First-principles data

KLaS2 in R-3m, +1.5% biaxial strain in the (0001) plane
functional: PET-OMAD-S (machine-learned potential)
energy relative to the unstrained structure: 2.749 meV/atom
half-trace of the in-plane stress tensor (compression negative): 1.023 GPa

CdBa3F8 in Pm-3m
functional: PBEsol
remark: doubtful
mh* (harmonic average over directions): 3.300 m0

GaBNP in P3m1, -3% biaxial strain in the (0001) plane
functional: PBE
CBM effective mass: 0.24 m0

hexagonal titanium diboride, +2% biaxial strain in the (0001) plane, other dimensions held
functional: WC
theoretical bandgap: 0.00 eV
experimental value: unstrained TiB2 (P6/mmm): band gap = 0 eV (a metal, no gap)

ZnCsCl3 in Pm-3m
functional: PBEsol
polycrystalline Poisson's ratio ν (Hill average): 0.274
polycrystalline P-wave velocity: 4.135 km/s
polycrystalline transverse sound velocity: 2.306 km/s
Debye temperature from elastic constants: 263.7 K

mercuric fluoride in Fm-3m
functional: PBEsol
volume per atom: 14.2 Å³ per atom
experimental value: volume = 14.17 Å³/atom (diffraction)

Zn2CdS3 in I-4m2
functional: LAK
theoretical Eg^dir: 2.650 eV

zinc-blende aluminum arsenide, -0.8% biaxial strain in the (110) plane
functional: GFN1-xTB (tight binding)
volume per atom: 21.5 Å³ per atom
experimental value: unstrained AlAs (F-43m): volume = 22.67 Å³/atom (diffraction)

rock-salt tantalum carbide in Fm-3m
functional: r2SCAN
volume per atom: 11.1 Å³ per atom
experimental value: volume = 11.04 Å³/atom (diffraction)

PtRe in Pmma
functional: TPSS
density of states N(E) averaged over approximately EF ± 0.2 eV: 0.876 states/eV per atom
mean magnitude of the group velocity on the Fermi surface: 3.691 10⁵ m/s

CuPt7 in Fm-3m
functional: PBEsol
lattice parameter a: 7.763 angstrom
calculated density: 20.29 g cm⁻³
average nearest-neighbor distance: 2.745 angstrom
experimental value: a = 7.789 Å (diffraction), density = 19.958 g/cm³ (kitagohaite, Ca7Ge type, calculated from X-ray cell)

ordered Mg0.5Cd0.5S in P-4m2, +3% biaxial strain in the (001) plane
functional: GW (G0W0 from PBE)
theoretical Eg^dir: 3.253 eV